Crystal	Space group	Theory	Remark	ΔEf [eV/atom]	experiment
ordered Ta0.5Nb0.5C	P4/mmm	r²SCAN	-	-0.71	-
Pd5NiGe3	Amm2	BLYP	doubtful: it includes the strain energy of another functional's geometry	-0.30	-
CsTiOSe	Pmm2	vdW-DF2	doubtful: it includes the strain energy of another functional's geometry	-1.82	-
hafnium tungsten nitride HfW5N6	P-31m	PBE	-	-0.37	-
V10Ga3Sn3	P-62m	PBE	-	-0.01	-
lead cadmium telluride PbCdTe2	P3m1	PET-OMAD-S (machine-learned potential)	-	-0.22	-
LaCoSi2O7	Cmme	PBE+U	-	-2.90	-
MgZnAsF	P3m1	SevenNet-0 (machine-learned potential)	-	-1.10	-
ordered Hg2SnS2Te0.5Se0.5	Amm2	PET-OMAD-S (machine-learned potential)	-	-0.22	-
ordered Sn0.5Si0.5O2	Cmmm	PBE	-	-1.99	-
ordered Ge1.5Si1.5N4	R-3m	SevenNet-0 (machine-learned potential)	-	-0.42	-
lithium metaniobate	Pna21	PBE	doubtful: it includes the strain energy of another functional's geometry	-2.52	LiNbO3 (rhombohedral, R3c): formation enthalpy = -1342 kJ/mol (powder, 298 K, oxide melt solution calorimetry with thermochemical cycle)
intermetallic Mg6ZnSn	P4/mmm	PBE	-	-0.08	-
beryllium cadmium mercury selenide BeCd2HgSe4	Pm	SCAN	doubtful: it includes the strain energy of another functional's geometry	-0.58	-
Ge3S2Se	I4/mmm	PBE	-	-0.19	-
TiAlN2	P3m1	PBE	doubtful: it includes the strain energy of another functional's geometry	-1.52	-